Computed values

compound & space group & case & experimental value & functional & remark & result \\
\hline
TlAu$_3$S$_2$ & P$\bar{3}$m1 & - & - & HSE06 & - & theoretical energy gap 1.67 eV \\
Pb$_3$W$_2$Tc$_2$O$_{13}$ & P1 & - & - & r²SCAN+U & - & volume 14.7 Å^3/atom \\
RbPt$_2$S$_3$ & R$\bar{3}$m & - & - & HSE06 & - & theoretical energy gap 2.17 eV \\
CeAlF$_6$ & R$\bar{3}$ & - & - & r²SCAN+U & the magnetic order is undecided & net magnetization 0.12 μ_B/atom \\
Ni$_2$Al$_2$Si & P$\bar{3}$m1 & - & - & r2SCAN & - & enthalpy of formation -0.60 eV atom⁻¹ \\
Mg$_2$HfTiO$_6$ & R3 & - & - & r²SCANh & - & theoretical minimum vertical gap between the valence and conduction bands 5.27 eV; volumetric mass density 5.73 g/cm³; formation energy with respect to competing phases 35 meV per atom \\
PbGeMo$_2$S$_6$ & Pc & - & - & r²SCAN+rVV10 & - & enthalpy of formation -0.76 eV atom⁻¹ \\
K$_2$Sr$_3$O$_4$ & R$\bar{3}$m & - & - & r2SCAN & - & net magnetization 0.00 μ_B/atom \\
FeCrO3 & Cmc21 & - & FeCrO3 (alloy, R-3c): band gap 1.67 eV (diffuse reflectance at room temperature) & r²SCAN+U & - & theoretical minimum vertical gap between the valence and conduction bands 2.16 eV \\
CsCuF$_5$ & C2/m & - & - & r2SCAN & - & volume 18.0 Å^3/atom \\
AcSn$_2$Br$_7$ & Cmc2$_1$ & - & - & r²SCAN+rVV10 & - & volume 31.6 Å^3/atom \\
LiSbSe$_2$ & P$\bar{3}$m1 & - & - & r2SCAN & - & enthalpy of formation -0.68 eV atom⁻¹ \\
PdBrCl & P-1 & - & - & G0W0@r²SCAN (with r²SCAN's spin-orbit coupling added) & - & theoretical minimum direct band gap (G0W0+SOC) 2.55 eV; theoretical minimum direct gap minus fundamental gap from G0W0 with spin-orbit coupling 0.41 eV \\
TaNi$_3$ & Pmmn & - & volume 12.34 Å³/atom (diffraction) & PBE & - & volume 12.4 Å^3/atom \\
NaLa₆OsI₁₂ & R-3 & - & - & r²SCAN+rVV10 & - & highest magnetic moment on any atom 0.16 Bohr magnetons; saturation magnetisation μ_0M_s 0.00 T \\
TlTaOCl$_4$ & C2/m & - & - & r²SCAN+rVV10 & - & volume 23.6 Å^3/atom \\
NaRh$_2$Sb$_2$ & I4/mmm & - & - & r2SCAN & - & bulk elastic modulus 39 GPa \\
NaBiO$_2$ & C2/c & - & - & r2SCAN & - & net magnetization 0.00 μ_B/atom \\
LiOsWO$_6$ & Pbcn & - & - & r²SCAN+rVV10 & - & volumetric mass density 8.27 g/cm³; crystal binding energy relative to isolated atoms 5.80 eV atom⁻¹ \\
Hf$_3$Ge$_2$O$_{10}$ & P1 & spin polarization neglected & - & PBE & - & volumetric mass density 7.63 g/cm³; crystal binding energy relative to isolated atoms 6.47 eV atom⁻¹ \\
LiSi & I41/a & - & - & r2SCAN & - & bulk elastic modulus 56 GPa \\
Ta$_5$NbS$_4$ & Aem2 & - & - & r²SCAN+rVV10 & - & enthalpy of formation -0.85 eV atom⁻¹ \\
CoIrBe2 & Fm-3m & - & - & r2SCAN & - & volume 10.0 Å^3/atom \\
AgCr(SO$_4$)$_2$ & C2/m & - & - & r²SCAN+U & - & highest magnetic moment on any atom 2.43 Bohr magnetons; saturation magnetisation μ_0M_s 0.00 T; E(lowest non-FM order) − E(FM) -3 meV per magnetic atom \\